First-principles data

orthorhombic Ba2CuAsBi [No. 36] by MACE-MPA-0 (machine-learned potential) (remark: without LO-TO splitting) => highest optical phonon frequency at Γ 202 cm⁻¹
monoclinic GaAl2P3 [No. 9], ε_[100] = -1%, uniaxial by DFT (r2SCAN) => volume 20.3 Å³/atom
rhombohedral Cd5Hg3Se6Te2 [No. 160], ε_[1-100] = -0.75%, uniaxial by HISS => calculated bandgap energy 0.50 eV
hexagonal TiCrB4 [No. 191], at the lattice parameters of MnCrB4 by hybrid DFT (HSE06) => average DOS within approximately ±0.4 eV of the Fermi level 0.256 states/eV per atom
rhombohedral AgAu3Bi4O8 [No. 166] by DFT-PBEsol => volume 18.2 Å³/atom
trigonal NbSn2S5Se [No. 156], uniaxially strained by -2.25% along [11-20], zero transverse strain by TM => average DOS within approximately ±0.2 eV of the Fermi level 0.258 states/eV per atom
LaAlSi2 [P-3m1] by DFT-PBEsol => cell parameter a 4.154 angstrom, unit cell dimension c 11.29 angstrom, mass per unit volume 4.372 g cm⁻³, mean nearest-neighbour distance 2.620 angstrom [measured: a = 4.196, c = 11.437 Å (diffraction)]
VPtS2Te2 [P2/m] by rev-vdW-DF2 => net magnetization 0.25 μ_B/atom
monoclinic C8H18N2Te4 [No. 12], (100) plane strained biaxially by -0.75% by rVV10 => electron effective mass m* 1.23 mₑ
LuAgS2 [I41md], at 1.5 GPa by DFT-PBEsol => volume 19.9 Å³/atom
tetragonal La2CdZnSb2O2 [No. 115] by sX-LDA => calculated direct gap E_g,dir 0.939 eV
trigonal Ge2Ga2Te5 [No. 164], +1% biaxial strain parallel to (0001), zero out-of-plane strain by rev-vdW-DF2 => average DOS within approximately ±0.2 eV of the Fermi level 0.370 states/eV per atom, average in-plane stress (tensile positive) 0.999 GPa
rhombohedral TaMoS2Te2 [No. 160] by PBEsol+DMFT => largest lasting magnetic moment of any d shell in the paramagnetic regime 0.077 μB, maximum instantaneous local moment of a d shell 1.776 μB, QP mass enhancement 1.002
monoclinic NaLi2Y3S6 [No. 12] by DFT-PBEsol => harmonic average of the effective mass of holes over crystal directions 0.875 mₑ, Voigt–Reuss–Hill shear modulus 31.83 GPa, E_Hill 78.82 GPa, ν_H 0.238, longitudinal acoustic velocity (polycrystalline average) 5.261 km/s
tetragonal V2PdSi2 [No. 127] by BEEF-vdW => volume 13.6 Å³/atom
tetragonal SrLa3Mg4 [No. 123] by vdW-DF-cx => average DOS within approximately ±0.4 eV of the Fermi level 1.040 states/eV per atom
monoclinic W6Si3C2N [No. 3] by DFT (r2SCAN) => cell parameter a 4.119 angstrom, b lattice parameter 6.136 angstrom, unit cell dimension c 6.381 angstrom, mass per unit volume 13.05 g cm⁻³, mean nearest-neighbour distance 2.275 angstrom, β (conventional cell) 104.8 deg
tetragonal Ti2WP2 [No. 127] by PET-MAD-S 1.6 (machine-learned potential) => bulk modulus B 168 GPa
cubic NaAg2AlF6 [No. 225] by DFT (r2SCAN) (remark: doubtful) => harmonic average of the effective mass of holes over crystal directions 3.506 mₑ
trigonal CaBeAsH [No. 156] by DFT (r2SCAN) => bulk modulus B 68 GPa
hexagonal Cr3Fe [No. 194] by hybrid DFT (HSE06) (remark: doubtful: it relaxed to a cell whose proportions differ from the given one's by over 8%) => volume 11.0 Å³/atom
tetragonal neptunium tetrabromide [No. 141], (100) plane strained biaxially by +2.25% by DFT (r2SCAN) => volume 33.1 Å³/atom
tetragonal Au2Bi2O2SSe [No. 99] by evGW0@r2SCAN => calculated direct gap E_g,dir 0.904 eV
Cd3In [Pm-3m], +2.4% biaxial strain in the (001) plane, other dimensions held by hybrid DFT (HSE06) => average DOS within approximately ±0.2 eV of the Fermi level 0.311 states/eV per atom, ⟨v_F⟩ 15.88 10⁵ m/s